First-principles data

Compound; Space group; Case; experiment; Functional; Remark; Result
tetragonal ClFeO₃Sr₂; P4/nmm; -; ordered moment = 3.929 μB (for Fe, 4 K, neutron powder diffraction); SCAN; -; maximum site-projected spin moment 3.936 μ_B
tetragonal Cd₄SSeTe₂; P4̄2m; -; -; Stillinger-Weber (force field); -; average volume per atom 29.9 Å3/atom
W3MoS4Te3Se; Pm; -; -; MACE-MPA-0+D3(BJ) (machine-learned potential); -; "Hill shear modulus 36.39 GPa; E_VRH 90.85 GPa; frequency of the highest optical mode at Γ in the computed cell 389.8 cm⁻¹; VRH Poisson's ratio 0.248"
tetragonal BFe₂(101) surface; I4/mcm; 4.8 Å thick film; -; GGA-PBE; doubtful: it includes the strain energy of another functional's geometry; γ_surf 2.64 J/m2
antifluorite GeMg₂; -; Cu-on-Mg substitution (Cu_Mg), substitution level 1/32; -; WC; doubtful: it includes the strain energy of another functional's geometry; substitution energy E_sub 1.28 eV
trigonal MnNiSeTe(112̄0) surface; P3m1; 5.8 Å thick film; -; r²SCAN; doubtful: it includes the strain energy of another functional's geometry; γ_surf 0.52 J/m2
NiCuAl2; P4/mmm; -; -; GGA-PBE; -; "lattice parameter a 2.936 Å; cell parameter along the c axis 5.899 Å; density ρ 5.752 g/cc; average distance from each atom to its closest neighbor 2.527 Å; closest atom–atom distance 2.507 Å"
orthorhombic TiVSi₄ (titanium vanadium silicide); F222; -; -; SCAN; -; theoretical E_gap 0.00 eV
In3Ga2As3Sb2; Cm; neutral In-on-Sb antisite (next to 4 In), 30-atom cell; -; GGA-PBEsol; doubtful; "net spin magnetization integrated over the cell 0.444 μ_B; maximum site-projected spin moment 0.061 μ_B"
tetragonal Fe₂O₆Te(001) surface; P4₂/mnm; 9.0 Å thick film; -; GGA-PBE; not the ground state; γ_surf 0.85 J/m2
trigonal TaMoSe₄ (tantalum molybdenum selenide); P3̄m1; Bi-on-Se substitution (Bi_Se) (site 1 of 4), 4.17% Bi substitution; -; LDA; doubtful: the average over energy may be far from the value at the Fermi level itself, and can even change the other way; DOS near EF (about ±0.4 eV) 0.375 states/eV per atom
Ru2Al3; I4/mmm; (001) surface, 14.3 Å film; -; optB86b-vdW; doubtful; DOS near EF (about ±0.2 eV) 0.203 states/eV per atom
TiO₂ (titanium oxide); -; slab cut parallel to the (001) plane, thickness ~9 Å, Se replacing the outermost O atoms; -; GGA-PBE; -; "DOS near EF (about ±0.2 eV) 0.429 states/eV per atom; electron spin polarization in an energy window around EF 59.14 %; maximum site-projected spin moment 0.340 μ_B"
SeO3; C2/m; -; -; HSE06@PBE; -; theoretical E_gap 3.77 eV
orthorhombic WMoSi₄ (tungsten molybdenum silicide); Imma; -; -; GGA-PBEsol; -; lowest zone-center optical phonon frequency (negative if imaginary) 161.9 cm⁻¹
monoclinic Y₂TaNbO₈ (yttrium tantalum niobium oxide); C2; neutral vacancy on the Y sublattice (V_Y) (site 2 of 2), 24 atoms per supercell, pure elements as reference; -; SevenNet-l3i5 (machine-learned potential); -; ΔEf 14.09 eV